{"compound": "Ag1 Bi1 F2 S1 (100) surface", "space_group": "Cmcm, no. 63", "system": "3.8 Å thin film", "method": "HISS+SOC", "calculated energy gap [eV]": 4.20}
{"compound": "Ba2 S3 Zn1", "space_group": "Pnma, no. 62", "expt.": "a = 12.05, b = 4.21, c = 12.65 Å (diffraction, on the paper's own axes)", "method": "r²SCAN", "lattice parameter along the a axis [angstrom]": 12.10, "b lattice parameter [angstrom]": 4.216, "c-axis length [angstrom]": 12.66}
{"compound": "Cl1 H1 Ni1 O1 (11-20) surface", "space_group": "P6_3mc, no. 186", "system": "8.3 Å thin film", "method": "SOGGA", "VBM depth below vacuum [eV]": 6.03}
{"compound": "ordered Cd0.5Zn0.5Se0.5Te0.5", "space_group": "I2_12_12_1, no. 24", "system": "neutral point defect Te_i, 32-atom supercell, elemental reference states", "method": "MACE-MPA-0 (machine-learned potential)", "formation energy [eV]": 1.81}
{"compound": "N8 Sc6 Sn1 Zn1", "space_group": "P-42m, no. 111", "system": "point defect Y_Sc (site 2 of 3), on 1 of 12 sublattice sites", "method": "PET-MAD-S 1.6 (machine-learned potential)", "energy of substitution [eV]": 0.57}
{"compound": "Ni2 Si3 V1", "space_group": "P-4m2, no. 115", "system": "point defect Bi_Si (site 1 of 3), 16.7% Bi doping", "method": "PBEsol", "lattice parameter along the a axis [angstrom]": 3.885, "c-axis length [angstrom]": 5.682, "mean dopant-site bond length (CN = 4) [angstrom]": 2.552, "volumetric strain based on volume per atom [%]": 8.803}
{"compound": "Ti4SnPN2", "space_group": "P-6m2", "system": "(11-20) surface, 7.8 Å film", "method": "HSE06", "electron work function [eV]": 3.60}
{"compound": "Mn1 Mo1 P2", "space_group": "P6_3/mmc, no. 194", "system": "neutral point defect V_P, 32-atom supercell, elemental reference states", "method": "PBEsol", "formation energy [eV]": 3.17}